Calculated properties

PbCd4Se5 (Imm2), (100) facet, 8.9 Å film by optB88-vdW -> calculated smallest direct gap 1.222 eV
L10 CoPt (P4/mmm) by PET-OMat-S (machine-learned potential) -> volume 13.4 Å³/atom; vs expt.: volume = 13.34 Å³/atom (diffraction)
MnNiAl (P63/mmc), (11-20) facet, 6.2 Å film by DFT (LDA) -> calculated band gap 0.00 eV
Mo4Te5Se3, nanosheet by PET-OMat-S (machine-learned potential) (remark: doubtful: the cell and its end members may not have kept one structure) -> energy of mixing from MoSe2 and MoTe2 as such sheets 11.54 meV/atom
Cd5Se2Te3 (Cm), (010) facet, 4.6 Å film by DFT (LDA) -> ionization energy 5.76 eV
gallium monoarsenide, (110) facet, 10.2 Å film by DFT-PBE -> surface energy 0.57 J/m2; vs expt.: surface energy = 0.87 J/m² ((110) face, fracture energy, fracture experiments)
Ga3As2Sb (I-4m2), (100) surface, 10.3 Å film by DFT-PBE -> ionization energy 4.59 eV
BaCdSbF (P4/nmm), (100) facet, 9.1 Å film by DFT (r2SCAN) -> ionization energy 3.21 eV
Al4BiAs2Sb (R3m), (11-20) facet, 10.7 Å film by DFT-PBE -> surface energy 0.47 J/m2
Sc4AlN5 (I4/m), (110) surface, 9.8 Å film by DFT-PBEsol -> electron affinity 2.86 eV
L10 NiPt (P4/mmm) by DFT-PBEsol (remark: doubtful: the average over energy may be far from the value at the Fermi level itself, and can even change the other way) -> density of states within about 0.4 eV of the Fermi level 1.441 states/eV per atom
NbMo2S6 (Cm) by GFN1-xTB (tight binding) -> bulk modulus 50 GPa
Ru2GaP (P21), (100) facet, 4.8 Å film by DFT-PBE -> work function 4.60 eV
chromium(III) oxide chloride, nanosheet by DFT (LDA) -> electron affinity 4.97 eV
CdZnSe2 (Pmc21), (010) facet, 21.6 Å film by DFT (LDA) -> electron affinity 4.56 eV
Ta3CN2 (Cm), P incorporated on the N sublattice (site 1 of 2), 1 in 12 by DFT (LDA) -> density of states within about 0.4 eV of the Fermi level 0.416 states/eV per atom